Calculated properties

rigid-ion Morse (force field) run on MgSnO3 in R32, #155 finished: volume = 11 Å³/atom
DFT (PBEsol) run on alpha-AlH3, -1.6% biaxial strain in the (0001) plane finished: volume = 8 Å³/atom [measured: unstrained AlH3 (Pnnm): volume 9.52 Å³/atom (293 K, diffraction)]
PET-OMAD-S (machine-learned potential) run on MgCdW2O6 in Pmn21, #31, -2.4% biaxial strain in the (010) plane finished: volume = 11 Å³/atom
DFT (PBE) run on Fe14CoNi in Pm-3m, #221 finished: volume = 12 Å³/atom
SevenNet-0 (machine-learned potential) run on CoNiSi4 in P4/mmm, #123, +1.5% uniaxial strain along [100] finished: volume = 13 Å³/atom
MACE-MPA-0+D3(BJ) (machine-learned potential) run on AlBiO3 in R-3, #148, -1.2% biaxial strain in the (0001) plane finished: volume = 14 Å³/atom
Stillinger-Weber (force field) run on wurtzite HgSe in P63mc, #186 finished: volume = 28 Å³/atom [measured: HgSe (F-43m): volume 28.07 Å³/atom (diffraction)]
rev-vdW-DF2 run on MoVS4 in P-6m2, #187, +1% biaxial strain in the (0001) plane finished: volume = 18 Å³/atom
DFT (PBEsol) run on CuAl7 in C2/m, #12, at 6 GPa finished: volume = 15 Å³/atom
PET-OMat-S (machine-learned potential) run on Hf2Ti2VSi3 in Pm, #6, +0.75% biaxial strain in the (010) plane finished: volume = 17 Å³/atom
PET-OMAD-S (machine-learned potential) run on W2MoSi6 in C222, #21, -1.5% uniaxial strain along [100] finished: volume = 13 Å³/atom
DFT (PBEsol) run on Ba3HfTi2O9 in Cm finished: volume = 13 Å³/atom
GFN1-xTB (tight binding) run on c-BP, -1.5% biaxial strain in the (001) plane finished: volume = 12 Å³/atom [measured: unstrained BP (F-43m): volume 11.77 Å³/atom (diffraction)]
MACE-MPA-0 (machine-learned potential) run on AuLi7O4 in R-3m, #166, at 4 GPa finished: volume = 12 Å³/atom
DFT (PBE) run on cubic GeTe in Fm-3m, #225 finished: volume = 28 Å³/atom [measured: volume 27.27 Å³/atom (diffraction)]
DFT (PBE) run on PdPtGe2 in Pmc21 finished: volume = 17 Å³/atom
rigid-ion Morse (force field) run on SnSi2O6 in C2, #5 (remark: doubtful: it relaxed to a cell whose proportions differ from the given one's by over 8%) finished: volume = 15 Å³/atom
DFT (PBE) run on Ir3MnN in Pm-3m, #221 (remark: not the ground state) finished: volume = 14 Å³/atom
DFT (PBE) run on Ba2ScNbO6 in P4/mmm, #123, -0.5% uniaxial strain along [110] finished: volume = 14 Å³/atom
PET-OMat-S (machine-learned potential) run on H2MnFeO4 in Pmc21, #26, -1.5% uniaxial strain along [010] finished: volume = 9 Å³/atom
DFT (PBE) run on orthorhombic BaTiO3 finished: volume = 14 Å³/atom [measured: volume 12.87 Å³/atom (diffraction)]
vdW-DF run on HfSnO4 in Cmmm, #65, +1% uniaxial strain along [001] finished: volume = 13 Å³/atom
MACE-MPA-0 (machine-learned potential) run on Ti2ZrSi2 in I4/mmm, #139 finished: volume = 17 Å³/atom
DFT-LDA run on Si5Ge4Sn in R3m, #160 finished: volume = 22 Å³/atom
PET-OMat-S+D3(BJ) (machine-learned potential) run on 1T-SnSe2 in P-3m1, #164, at 4 GPa finished: volume = 23 Å³/atom [measured: SnSe2 (P-3m1) at ambient pressure: volume 25.73 Å³/atom (diffraction)]
DFT (PBEsol) run on anatase IrO2 in I41/amd finished: volume = 12 Å³/atom [measured: IrO2 (P42/mnm): volume 10.68 Å³/atom (diffraction)]
DFT (PBEsol) run on Al4NPAs2 in R3m, #160 finished: volume = 19 Å³/atom
DFT (PBEsol) run on rutile WO2 in P42/mnm, #136 finished: volume = 11 Å³/atom [measured: WO2 (P21/c): volume 11.09 Å³/atom (diffraction)]
DFT (PBE) run on ZrRuC in P-62m, #189, +2.4% biaxial strain in the (11-20) plane finished: volume = 13 Å³/atom
GFN1-xTB (tight binding) run on BN in Fmm2, +1% uniaxial strain along [010] finished: volume = 9 Å³/atom [measured: unstrained BN (F-43m): volume 5.91 Å³/atom (diffraction)]
SevenNet-0 (machine-learned potential) run on SiGe in P-6m2, #187, at 0.5 GPa finished: volume = 22 Å³/atom
MACE-MPA-0 (machine-learned potential) run on delta-Al3Pd2 finished: volume = 16 Å³/atom